Formula & Symmetry & System & Functional & Remark & Result & experiment \\
\hline
Rb2Sc2Bi2Te & I4/mmm, no. 139 & - & optPBE-vdW & - & volume per atom 39.1 Å³/atom & - \\
Ti3Mo & Cmcm, no. 63 & - & rVV10 & doubtful: it includes the strain energy of another functional's geometry & relative total energy (Immm phase taken as zero) 16.26 meV atom⁻¹ & - \\
La2CoCrO6 & R-3, no. 148 & - & DFT-r2SCAN & - & max. atomic spin moment ms 2.810 Bohr magnetons & - \\
V3B4 & Immm, no. 71 & under an applied pressure of 6 GPa & DFT-r2SCAN & - & cell parameter a 2.952 angstrom; b lattice parameter 3.005 angstrom; c 13.09 angstrom; ρ_calc 5.611 g/cm^3; mean NN distance 1.940 angstrom; smallest first-neighbour distance of boron 1.715 angstrom & V3B4 (D7b, Mn3B4 type, Immm) at ambient pressure: density = 5.44 g/cm³ (X-ray density); V3B4 (Immm): a = 2.982, b = 3.06, c = 13.225 Å (295 K, diffraction, on the paper's own axes) \\
La12CoAuIn4 & P-62m, no. 189 & - & DFT-PBEsol & without LO-TO splitting & highest-frequency Γ mode without LO–TO splitting 136 cm⁻¹ & - \\
Zn2PbSe4 & I-4 & on the lattice of Zn2SnSe4 & DFT-HSE06 & - & theoretical electronic band gap 0.87 eV & - \\
V3Al & P4/mmm, no. 123 & - & DFT (LDA) & - & volume per atom 13.2 Å³/atom & - \\
ScBN2 & C2/m, no. 12 & -2% strain applied along the [100] axis & DFT-r2SCAN & - & distance from nitrogen to the furthest atom in its first coordination sphere 1.565 angstrom; average strain perpendicular to the loading direction 0.872 % & - \\
LiVRuSi & F-43m & on the lattice of LiTaRuSi & evGW0@r2SCAN & - & theoretical min. direct gap 1.362 eV & - \\
Pd3NiGe4 & Pm, no. 6 & - & DFT-r2SCAN & - & ρ_calc 8.969 g/cm^3; mean NN distance 2.445 angstrom; cell parameter a 5.645 angstrom; b lattice parameter 3.554 angstrom; c 6.169 angstrom; conventional unit cell angle β 90.06 deg & - \\
Pt3ZrTeSe7 & P3m1, no. 156 & under an applied pressure of 0.5 GPa & r2SCAN+D3(BJ) & - & cell parameter a 3.774 angstrom; c 21.77 angstrom; ρ_calc 8.390 g/cm^3; mean NN distance 2.576 angstrom; smallest first-neighbour distance of selenium 2.517 angstrom; distance from selenium to the furthest atom in its first coordination sphere 2.691 angstrom & - \\
VRu2Ga & Pm-3m & - & BLYP & doubtful: it includes the strain energy of another functional's geometry & E_form -0.31 eV per atom & - \\
MgB2SiN4 & I-42m, no. 121 & - & TASK & - & effective mass of electrons 0.41 m_e & - \\
SnPbGe4Si10 & Amm2 & - & GLLB-SC & - & theoretical electronic band gap 0.70 eV & - \\
Ba2FePtO6 & Fm-3m & +1.6% biaxial strain in the (110) plane, other dimensions held & DFT-r2SCAN & - & mean NN distance 2.190 angstrom; smallest first-neighbour distance of oxygen 2.023 angstrom; distance from oxygen to the furthest atom in its first coordination sphere 2.062 angstrom & - \\
IrPtNi3Al5 & P4mm, no. 99 & ε_biax = +1.2% in the (001) plane & DFT-r2SCAN & - & theoretical electronic band gap 0.00 eV & - \\